DFT results

According to DFT (PBEsol), Y2Mn3RuSi4 (space group P-4m2) has an isotropic aggregate VS of 3.688 km s⁻¹ and a θD^el of 490.4 K.
At the DFT (r2SCAN) level, As3Ga4P (space group Amm2) shows an isotropic aggregate VS of 3.154 km s⁻¹ and a θD^el of 370.8 K.
At the PET-OMat-S (machine-learned potential) level, TaCoSi (space group P-42m) shows an isotropic aggregate VS of 2.874 km s⁻¹ and a θD^el of 385.9 K.
According to optPBE-vdW, Cd4SSeTe2 (space group Aem2) has an isotropic aggregate VS of 1.589 km s⁻¹ and a θD^el of 167.3 K.
At the DFT (PBEsol) level, AlAs2In4P3 (space group I-4m2) shows an isotropic aggregate VS of 2.604 km s⁻¹ and a θD^el of 294.1 K.
At the DFT (r2SCAN) level, LaLuRb2Te4 (space group P2/m) shows an isotropic aggregate VS of 1.786 km s⁻¹ and a θD^el of 174.2 K.
At the PET-OMAD-S (machine-learned potential) level, AgAuTa3 (space group Fmm2) (Fmm2 site ordering) shows an isotropic aggregate VS of 1.937 km s⁻¹ and a θD^el of 251.3 K.
According to PET-OMAD-S (machine-learned potential), InPd3Sn2 (space group P63/mmc) has an isotropic aggregate VS of 2.011 km s⁻¹ and a θD^el of 248.1 K.
According to PET-OMat-S (machine-learned potential), Cu2GaAlSe4 (space group Ama2) has an isotropic aggregate VS of 2.245 km s⁻¹ and a θD^el of 264.9 K.
At the DFT (r2SCAN) level, Ba2Cu2Cd2O5 (space group C2/m) shows an isotropic aggregate VS of 1.871 km s⁻¹ and a θD^el of 252.8 K.
In the lab, unstrained MgO3Ti (R-3) shows a Debye temperature of 687 K (from elastic constants, from the density and sound velocities measured by Liebermann). In the lab, unstrained MgO3Ti (ilmenite structure, R-3) shows a transverse speed of sound of 4.49 km/s (polycrystal). At the DFT (r2SCAN) level, MgO3Ti (space group Cmcm) (constrained to the MgSiO3 lattice) shows an isotropic aggregate VS of 5.371 km s⁻¹ and a θD^el of 893.2 K.
At the DFT (PBEsol) level, Fe3Ni7 (space group C2/m) shows an isotropic aggregate VS of 3.411 km s⁻¹ and a θD^el of 515.1 K.
According to DFT (PBEsol), BaMnO4Sr (space group I4mm) has an isotropic aggregate VS of 3.276 km s⁻¹ and a θD^el of 457.6 K.
At the MACE-MPA-0 (machine-learned potential) level, Cd2GeSe4 (space group Ama2) shows an isotropic aggregate VS of 1.350 km s⁻¹ and a θD^el of 146.3 K.
At the PET-OMat-S (machine-learned potential) level, Al2CoMnPt2Ti2 (space group C222) (C222 site ordering) shows an isotropic aggregate VS of 2.720 km s⁻¹ and a θD^el of 376.8 K.
According to PET-OMAD-S (machine-learned potential), Ga2SeTe3Zn (space group C2) has an isotropic aggregate VS of 1.968 km s⁻¹ and a θD^el of 213.7 K.
According to DFT (PBEsol), CdMgS2Se2Zn2 (space group Cm) has an isotropic aggregate VS of 2.188 km s⁻¹ and a θD^el of 257.4 K.
At the PET-MAD-S 1.6 (machine-learned potential) level, BiCu4In3 (space group C2/m) shows an isotropic aggregate VS of 1.455 km s⁻¹ and a θD^el of 182.9 K.
At the DFT (PBEsol) level, W2Mn3Au (space group P63/mmc) shows an isotropic aggregate VS of 2.182 km s⁻¹ and a θD^el of 311.2 K.
At the DFT (PBEsol) level, Al3Co2Nb3 (space group P-62m) shows an isotropic aggregate VS of 3.421 km s⁻¹ and a θD^el of 461.1 K.
At the DFT (PBEsol) level, InAl4Sb4As (space group I-4) shows an isotropic aggregate VS of 2.515 km s⁻¹ and a θD^el of 272.1 K.
At the DFT (PBEsol) level, Al4N3P (space group Amm2) shows an isotropic aggregate VS of 5.056 km s⁻¹ and a θD^el of 720.3 K.
At the DFT (r2SCAN) level, CsH4MgRb (space group Cmcm) shows an isotropic aggregate VS of 1.990 km s⁻¹ and a θD^el of 247.8 K.
At the MACE-MPA-0 (machine-learned potential) level, As4Ta3W (space group Cm) shows an isotropic aggregate VS of 2.499 km s⁻¹ and a θD^el of 322.8 K.
At the MACE-MPA-0 (machine-learned potential) level, Ge2IrLaMg (space group C2) shows an isotropic aggregate VS of 2.376 km s⁻¹ and a θD^el of 289.0 K.
At the PET-OMAD-S (machine-learned potential) level, BaNa2GeSSe3 (space group Cmm2) shows an isotropic aggregate VS of 1.861 km s⁻¹ and a θD^el of 208.4 K.
At the MACE-MPA-0 (machine-learned potential) level, Ag3NbSeTe3 (space group Ima2) (Cm ordering, 42% unlike pairs) shows an isotropic aggregate VS of 1.382 km s⁻¹ and a θD^el of 142.8 K.
According to PET-MAD-S 1.6 (machine-learned potential), MoNbPt2Si6W (space group P1) (P1 ordering, 100% unlike pairs) has an isotropic aggregate VS of 2.853 km s⁻¹ and a θD^el of 389.5 K.
According to DFT (r2SCAN), AlIn4P3Sb2 (space group I-4m2) has an isotropic aggregate VS of 2.533 km s⁻¹ and a θD^el of 275.9 K.
At the MACE-MPA-0 (machine-learned potential) level, Ca2LaIn9 (space group I4/mmm) (I4/mmm order with 67% unlike pairs) shows an isotropic aggregate VS of 1.812 km s⁻¹ and a θD^el of 199.8 K.
Experimentally, Al2Ru (orthorhombic TiSi2 type, Fddd) has a Debye temperature of 520 K (ceramic, from elastic constants, ultrasonic pulse echo). According to DFT (PBEsol), Al2Ru (space group Pnma) has an isotropic aggregate VS of 3.763 km s⁻¹ and a θD^el of 520.5 K.
According to DFT (r2SCAN), Cr2PtRh (space group Cmmm) (remark: not the ground state; doubtful) has an isotropic aggregate VS of 3.603 km s⁻¹ and a θD^el of 507.6 K.